Computed values

DFT-PBEsol gives Hf2NbVN4 (P-1) (P-1 atomic arrangement with 60% mixed pairs) a theoretical Eg of 0.0 eV.
DFT-r2SCAN predicts that Zn2SnSiO6 (R3) (on the lattice of Zn2SnGeO6) has an average distance from each atom to its closest neighbor of 1.898 Å and a mean Si-site bond distance (CN = 6) of 1.842 Å.
DFT (LDA) gives CO2 (R-3m) (at 1 GPa) an atomic volume of 11 Å³ per atom. Experiment gives CO2 (Pa-3) at ambient pressure a volume of 14.82 Å³/atom (150 K, diffraction).
DFT-r2SCAN gives In4GaAlN3As3 (Cm) (at 15 GPa) (remark: doubtful: the cell's symmetry or starting geometry may have kept it from a lower structure) an atomic volume of 16 Å³ per atom.
PET-OMat-S (machine-learned potential) predicts that CoB2SnO6 (R-3) has an atomic volume of 10 Å³ per atom.
HSE03 gives Mn2PbAl (P4/mmm) a theoretical Eg of 0.0 eV.
DFT-r2SCAN gives FeCo3Pd3 (Cm) a density of states within about 0.2 eV of the Fermi energy of 0.706 states/eV per atom, a spin polarization ratio near the Fermi energy of -63.86 % and a maximum site-projected spin moment of 3.175 μ_B.
PBEsol+DMFT gives ZrTaNi4Te6 (Pm) a maximum long-time d-shell magnetic moment in the paramagnetic phase of 0.271 μ_B, a max. d-shell μ_inst of 1.014 μ_B and a ratio of the quasiparticle effective mass to the band mass of 1.391.
N12 gives Sr2TaNO3 (Immm) (biaxially strained by +1.5% in the (001) plane) an atomic volume of 15 Å³ per atom.
DFT-PBEsol gives RhZn13 (C2/m) an atomic volume of 14 Å³ per atom.
PET-OMAD-S (machine-learned potential) gives Pt2CuZn (Fm-3m) a ΔHf of -0.4 eV/atom.
vdW-DF2 predicts that RbCrTe2O8 (P-3) (remark: doubtful: it relaxed to a cell whose proportions differ from the given one's by over 8%) has a hole effective mass (harmonic mean over directions) of 7.929 m_e and a maximum site-projected spin moment of 2.616 μ_B.